{"formula": "ordered Sn₀.₅Ge₀.₅Se₀.₂₅Te₀.₇₅", "sg": "Pm", "case": "+1% equibiaxial strain in (001), other strain components zero", "xc": "PBE0@PBE", "calculated minimum direct band gap [eV]": 1.545}
{"formula": "half-Heusler YPdSb", "sg": "F-43m", "xc": "HSE06", "calculated minimum direct band gap [eV]": 1.367}
{"formula": "ordered Ba₀.₅Ca₀.₅Mo₀.₅W₀.₅O₄", "sg": "I-4", "xc": "PBEsol", "calculated minimum direct band gap [eV]": 3.773}
{"formula": "AgCuO", "sg": "Cmme", "case": "-1% uniaxial strain along [001]", "xc": "HSE06", "remark": "doubtful: the step to a band edge, which was taken from another method's bands, may not hold here", "calculated minimum direct band gap [eV]": 1.617}
{"formula": "ZrS2", "case": "sheet", "xc": "r2SCAN", "calculated minimum direct band gap [eV]": 2.038}
{"formula": "YSc₃In₂N₆", "sg": "Cm", "case": "-2.25% axial strain in the [100] direction", "xc": "PBE", "calculated minimum direct band gap [eV]": 1.021}
{"formula": "BaS₂", "sg": "C2/c", "case": "biaxially strained by +1% in the (001) plane", "xc": "HSE06@PBE", "calculated minimum direct band gap [eV]": 2.675}
{"formula": "ordered Cd₀.₅Zn₀.₅Cl₂", "sg": "I-4", "xc": "HSE06@PBE", "calculated minimum direct band gap [eV]": 5.015}
{"formula": "MgO", "sg": "Fm-3m", "case": "+1.6% biaxial strain in the (111) plane, other dimensions held", "experiment": "unstrained MgO (Fm-3m): band gap 7.8 eV (direct)", "xc": "HSE06@PBE", "calculated minimum direct band gap [eV]": 5.848}
{"formula": "SrAs2O6", "sg": "P-31m", "case": "on the lattice of CaAs2O6", "xc": "r2SCAN", "calculated minimum direct band gap [eV]": 4.992}
{"formula": "CrS3", "sg": "Ama2", "xc": "PBE+rVV10L", "calculated minimum direct band gap [eV]": 0.432}
{"formula": "ordered W₀.₇₅Mo₀.₂₅S₂", "sg": "P-6m2", "experiment": "W0.75Mo0.25S2 (alloy, P63/mmc): optical gap 1.9 eV (1 layer, reflectance contrast at room temperature)", "xc": "HSE03", "calculated minimum direct band gap [eV]": 1.803}
{"formula": "CsSrBr₃", "sg": "P1", "case": "4 GPa", "xc": "HSE06@PBE", "calculated minimum direct band gap [eV]": 5.799}
{"formula": "HfZrO4", "sg": "R-3m", "case": "at 6 GPa", "xc": "HSE06@PBE", "calculated minimum direct band gap [eV]": 5.631}
{"formula": "galena (PbS)", "experiment": "smallest direct gap 0.41 eV (rocksalt, 300 K)", "xc": "GW (G₀W₀@PBE)", "calculated minimum direct band gap [eV]": 0.597}
{"formula": "Zr₃N₄", "sg": "Fd-3m", "experiment": "Zr3N4 (cubic Th3P4 type, I-43d): band gap 1.6 eV (direct; spectroscopy combined with theory, soft X-ray spectroscopy)", "xc": "optB88-vdW", "calculated minimum direct band gap [eV]": 0.732}
{"formula": "SbSBr", "sg": "Pnma", "experiment": "band gap 2.22 eV", "xc": "PBE+D3(BJ)", "calculated minimum direct band gap [eV]": 1.802}
{"formula": "ordered In₀.₂₅Ga₀.₅Al₀.₂₅P", "sg": "Pm", "xc": "GW (G₀W₀@PBE)", "calculated minimum direct band gap [eV]": 1.843}
{"formula": "Pb₂InTaO₆", "sg": "Pmm2", "xc": "HSE06", "calculated minimum direct band gap [eV]": 3.833}
{"formula": "orthorhombic perovskite BaTiO₃", "case": "10 GPa", "experiment": "BaTiO3 (tetragonal, P4mm) at ambient pressure: smallest direct gap 3.13 eV (single crystal, 298 K, from k^2 extrapolation, optical absorption edge)", "xc": "rSCAN", "calculated minimum direct band gap [eV]": 2.365}
{"formula": "B₄AsSb₃", "sg": "Amm2", "xc": "HSE06", "calculated minimum direct band gap [eV]": 1.265}
{"formula": "MoSeTe", "sg": "Pm", "case": "+1.6% equibiaxial strain in (001), other strain components zero", "xc": "HSE06@PBE", "calculated minimum direct band gap [eV]": 1.238}
{"formula": "Te-I", "experiment": "band gap 0.33 eV (298 K)", "xc": "mBJ", "calculated minimum direct band gap [eV]": 0.178}
{"formula": "ordered Mg₀.₂₅Hg₀.₂₅Zn₀.₅Te", "sg": "P-4m2", "case": "-1.5% axial strain in the [100] direction", "xc": "r2SCAN", "calculated minimum direct band gap [eV]": 1.165}
{"formula": "SiO₂", "sg": "Pna2₁", "case": "under +2.25% shear between [100] and [010]", "experiment": "unstrained SiO2 (P42/mnm): optical gap 8.75 eV (single crystal, 290 K, optical absorption threshold)", "xc": "r2SCAN", "calculated minimum direct band gap [eV]": 6.253}
{"formula": "wurtzite ZnS", "sg": "P6₃mc", "experiment": "band gap 3.91 eV (2H, 2 K, gap at Gamma)", "xc": "revPBE+D3", "calculated minimum direct band gap [eV]": 2.647}
{"formula": "HfSTe", "case": "atomically thin sheet", "xc": "r2SCAN", "calculated minimum direct band gap [eV]": 0.891}
{"formula": "ordered Mg₀.₄Zn₀.₆O", "sg": "Imm2", "experiment": "Mg0.4Zn0.6O (alloy, wurtzite, P63mc): optical gap 4.35 eV (film, 298 K, direct-gap plot, excitonic edge, barrier layer, optical transmittance)", "xc": "r2SCAN+rVV10", "calculated minimum direct band gap [eV]": 2.065}
{"formula": "ordered ZrS₁.₂₅Se₀.₇₅", "sg": "P3m1", "xc": "LDA", "remark": "doubtful: the gap is so narrow that the bands may be crossed or inverted", "calculated minimum direct band gap [eV]": 0.689}
{"formula": "Li2CdSiTe4", "sg": "I-4", "case": "+6.75% shear strain between [100] and [001]", "xc": "HSE06", "calculated minimum direct band gap [eV]": 2.429}
{"formula": "ordered AlTe₀.₂₅Se₀.₃₇₅S₀.₃₇₅", "sg": "Cm", "case": "biaxially strained by -0.75% in the (100) plane", "xc": "PBE0@PBE", "calculated minimum direct band gap [eV]": 2.491}
{"formula": "CsCdF₃", "sg": "Pm-3m", "case": "at the lattice parameters of CsMgF₃", "xc": "GW (G₀W₀@PBE)", "calculated minimum direct band gap [eV]": 8.846}